r2SCAN gives TmPO₄ (thulium phosphate) in I4₁/amd an elastic constant C44 of 87.4 GPa and an elastic constant C66 of 23.1 GPa. In the lab, TmPO4 (I41/amd) shows a C44 of 67 GPa (zircon, earlier measurement) and a C66 of 16 GPa (zircon, earlier measurement).

r2SCAN predicts that antifluorite diberyllium boride has an elastic constant C44 of 142 GPa and an elastic constant C66 of 142 GPa.

r2SCAN predicts that hcp rhenium has an elastic constant C44 of 156 GPa and an elastic constant C66 of 183 GPa. Experimentally, it has a C44 of 162.5 GPa (single crystal, 298 K) and a C66 of 171.4 GPa (hexagonal, single crystal, 298 K).

r2SCAN predicts that α-magnesium bismuthide has an elastic constant C44 of 14.4 GPa.

r2SCAN gives L12 ZrRh₃ an elastic constant C44 of 150 GPa and an elastic constant C66 of 150 GPa.

r2SCAN predicts that C15 TaV2 in Fd-3m has an elastic constant C44 of 25.2 GPa and an elastic constant C66 of 25.2 GPa.

r2SCAN gives monoclinic zirconia in P2₁/c an elastic constant C44 of 86.4 GPa and an elastic constant C66 of 130 GPa.

r2SCAN gives C15 HfV₂ in Fd3̄m an elastic constant C44 of 29.2 GPa and an elastic constant C66 of 55.1 GPa. In the lab, HfV2 (Fd-3m) shows a C44 of 17 GPa (200 K, sound velocity).

r2SCAN predicts that stibnite (antimony trisulfide) has an elastic constant C44 of 26.5 GPa and an elastic constant C66 of 6.0 GPa.

r2SCAN gives CaZn2 in Imma an elastic constant C44 of 24.0 GPa.